DFT results

cobalt, film, in (0001) orientation,, thickness ≈ 8 Å, Ni substituted for the outermost Co | PBEsol | net magnetization 1.16 Bohr magnetons per atom
L10 NiPt [No. 123] | AM05 | net magnetization 0.54 Bohr magnetons per atom [measured: Ni0.5Pt0.5 (alloy, Fm-3m): saturation moment per atom 0.22 μB (average moment per atom)]
RhCo, (100) film, about 8 Å thick ({0001} on the underlying hexagonal axes), with Ni for the outermost Co | PBEsol | net magnetization 0.94 Bohr magnetons per atom
CrWMo2As4I4, isolated sheet | LDA | net magnetization 0.04 Bohr magnetons per atom